[r2SCAN meta-GGA] Ti4SnO10 [P-1, #2]: shortest Ti–O distance = 1.87 Å, shortest Sn–O distance = 2.04 Å
[r2SCAN meta-GGA] Ca4AsNSe [I4mm], at 300 K: cubic anharmonic force as a percentage of the harmonic force at classical thermal displacements = 16, 100 × τ_4ph⁻¹/τ_total⁻¹ for heat-carrying modes = 17, percentage of κ_lat carried by phonon coherences = 11
[r2SCAN meta-GGA] SrV2O6 [C2/c, #15]: frequency ω of the strongest infrared-active mode = 657 cm⁻¹, integrated intensity of the strongest infrared absorption band = 4439 km/mol, total infrared absorption intensity = 8704 km/mol, highest LO frequency of the IR-active modes = 1034 cm⁻¹
[r2SCAN+SOC] AgZnGaSe3 [Cm, #8] (remark: The undoped crystal's own electrons and holes change the coefficient by 10 μV/K or more up to 10¹⁸ per cm³ at 600 K and up to 10¹⁹ at 900 K, and the second set's often at heavier doping and lower temperature too. Those values, of which some even have their sign reversed, hang on the gap, and on giving electrons and holes the same relaxation time. r2SCAN usually makes a gap too narrow. HSE06 gives these bands a gap of 1.14 eV): undoped electrical conductivity over relaxation time along the best-conducting direction at 600 K = 0.029 ×10¹⁸ per Ω m s, undoped electrical conductivity over relaxation time along the best-conducting direction at 900 K = 0.31 ×10¹⁸ per Ω m s, undoped electrical conductivity normalised by relaxation time τ (second principal axis, 600 K) = 0.018 ×10¹⁸ per Ω m s, undoped electrical conductivity normalised by relaxation time τ (second principal axis, 900 K) = 0.19 ×10¹⁸ per Ω m s, undoped σ/τ along the least conducting axis at 600 K = 0.016 ×10¹⁸ per Ω m s, undoped σ/τ along the least conducting axis at 900 K = 0.16 ×10¹⁸ per Ω m s
[r2SCAN meta-GGA] AgCrSnSe4 [Imma], at 300 K: cubic anharmonic force as a percentage of the harmonic force at classical thermal displacements = 19, 100 × τ_4ph⁻¹/τ_total⁻¹ for heat-carrying modes = 9, percentage of κ_lat carried by phonon coherences = 5
[r2SCAN+SOC] ordered Mg0.25Zn0.75O [Cm, #8], p-type transport: maximum power factor per unit relaxation time (PF/τ) at 300 K = 15 ×10¹⁰ W/(m K² s), maximum power factor per unit relaxation time (PF/τ) at 600 K = 39 ×10¹⁰ W/(m K² s), maximum power factor per unit relaxation time (PF/τ) at 900 K = 56 ×10¹⁰ W/(m K² s)
[HSE06 hybrid DFT] SrHfGe2O7 [C2, #5]: optical permittivity ε_opt = 3.22, index of refraction = 1.79, optical birefringence = 0.042, normal-incidence reflectivity from ε_∞ = 0.081, α_el = 15.4 Å³ per formula unit
[r2SCAN meta-GGA] CaIrO3 [Cmcm] (remark: without LO-TO splitting): highest Γ-point phonon frequency = 650 cm⁻¹; vs experimental value: highest zone-centre phonon = 712 cm⁻¹ (powder, Raman spectroscopy)